TASK run on rhombohedral BiLuO3 [R3c] (remark: doubtful) finished: hole mass (harmonic mean over directions) = 2.179 m_e
r2SCAN+rVV10 run on monoclinic Ge2SeTe [P21/m] finished: hole mass (harmonic mean over directions) = 0.189 m_e
rVV10 run on rhombohedral ClHSTi [R3m], (0001) plane strained biaxially by -0.8% finished: hole mass (harmonic mean over directions) = 1.149 m_e, energy relative to the unstrained cell = 1.355 meV/atom, mean in-plane stress, positive in tension = -1.834 GPa
PBEsol run on 2H-tungsten diselenide, [1-100], [11-20] shear strain component = +2.25% finished: hole mass (harmonic mean over directions) = 0.886 m_e; vs measured: WSe2 (1H monolayer, P63/mmc): hole mass = 0.4 m_e (monolayer, doped, scanning SET compressibility)
PBEsol run on layered perovskite strontium orthotitanate finished: hole mass (harmonic mean over directions) = 1.437 m_e
PBEsol run on tetragonal MgTe4Zn3 [P-4m2] finished: hole mass (harmonic mean over directions) = 0.233 m_e, shear modulus (Hill average) = 19.42 GPa, Young's modulus (Hill average) = 51.13 GPa, elastic constant C11 = 78.32 GPa, elastic constant C12 = 22.39 GPa
mBJ run on cubic C2N4Si [Pn-3m], (001) plane strained biaxially by +1% (remark: doubtful) finished: hole mass (harmonic mean over directions) = 1.125 m_e
PBEsol+D3 run on rhombohedral potassium lanthanum sulfide [R-3m] finished: hole mass (harmonic mean over directions) = 0.753 m_e
HSE06 run on Na2BaBe2F8 [R-3m], on the lattice of Na2SrBe2F8 (remark: doubtful) finished: hole mass (harmonic mean over directions) = 3.783 m_e
PBEsol run on tetragonal BaCaMnO4 [I4mm], +0.5% uniaxial strain parallel to [001] (remark: doubtful) finished: hole mass (harmonic mean over directions) = 1.683 m_e
HLE16 run on monoclinic calcium orthovanadate [C2/m], -1.5% uniaxial strain parallel to [010] (remark: doubtful) finished: hole mass (harmonic mean over directions) = 3.249 m_e
PBEsol run on Y2HfO5 [Cmcm] finished: hole mass (harmonic mean over directions) = 1.635 m_e